DFT results

Crystal	Space group	Case	Method	Average volume per atom [Å³/atom]	observed
rock salt vanadium(IV) carbide	Fm-3m, no. 225	-1% biaxial strain in the (001) plane	PBEsol	8.6	unstrained VC (Fm-3m): volume 9.14 Å³/atom (diffraction)